HISS predicts that As1 B1 K3 P1 [Cc] has a computed bandgap energy of 2.45 eV.
GGA-PBEsol gives OsP$_2$ (osmium diphosphide) [Pnnm] (on the lattice of OsAs2) a computed bandgap energy of 0.61 eV. Experimentally, unstrained OsP2 (Pnnm) has a band gap of 1.13 eV (powder, 298 K, diffuse reflectance).
DD-r2SCANH gives TiSn$_3$S$_8$ (titanium tin sulfide) [R$\bar{3}$m] a computed bandgap energy of 1.54 eV.
GW (G0W0@r2SCAN) predicts that SrCaF4 [P4/mmm] has a computed bandgap energy of 10.44 eV.
HSE predicts that ScCoZn intermetallic [Imma] has a computed bandgap energy of 0.00 eV.
HSE03 predicts that Ti$_4$In$_3$ intermetallic [P6/mmm] has a computed bandgap energy of 0.00 eV.
optB88-vdW predicts that Pt2Ni4AlGe5 [I4/mmm] has a computed bandgap energy of 0.00 eV.
M11 predicts that half-Heusler lithium zinc arsenide [F$\bar{4}$3m] (-1% uniaxial strain along [110]) has a computed bandgap energy of 5.58 eV. Experiment gives unstrained LiZnAs (F-43m) a band gap of 1.5 eV (direct).
DD-r2SCANH+SOC gives ordered Ba$_{1.5}$Sr$_{0.5}$AuO$_2$I [Cm] a computed bandgap energy of 4.20 eV.
HSE03 predicts that ordered Mg$_{0.25}$Cd$_{0.5}$Zn$_{0.25}$S [R3m] has a computed bandgap energy of 2.34 eV.
HISS gives Sr$_2$MgAl intermetallic [P4mm] a computed bandgap energy of 0.00 eV.
DSH gives ordered In$_{0.8}$Ga$_{0.2}$P$_{0.8}$As$_{0.2}$ [I$\bar{4}$m2] (at 1 GPa) a computed bandgap energy of 1.41 eV.
HSE gives ordered In$_{0.25}$Ga$_{0.25}$Al$_{0.5}$N [I$\bar{4}$2m] a computed bandgap energy of 3.14 eV.
WC gives ordered La$_2$Al$_2$Se$_{0.5}$S$_{0.5}$ [C2/m] a computed bandgap energy of 0.00 eV.
HSE predicts that CdZn5STe4Se [Cm] has a computed bandgap energy of 1.78 eV.
r2SCAN+rVV10 gives ordered Zn$_{0.2}$Cd$_{0.8}$S$_{0.4}$Se$_{0.6}$ [R3m] a computed bandgap energy of 1.03 eV.